Computed values

r²SCAN predicts that 2H-AlN has a 11 component of the elastic stiffness tensor in Voigt notation of 408 GPa, a 12 component of the elastic stiffness tensor in Voigt notation of 138 GPa, a 13 component of the elastic stiffness tensor in Voigt notation of 105 GPa, a 33 component of the elastic stiffness tensor in Voigt notation of 384 GPa and a 44 component of the elastic stiffness tensor in Voigt notation of 123 GPa. Experimentally, it has a C11 of 410.5 GPa (single crystal, 300 K), a C12 of 140 GPa (hexagonal, single crystal, extracted by fitting measured SAW data, surface acoustic wave velocities), a C13 of 99 GPa, a C33 of 395 GPa (wurtzite) and a C44 of 125 GPa (wurtzite, 298 K).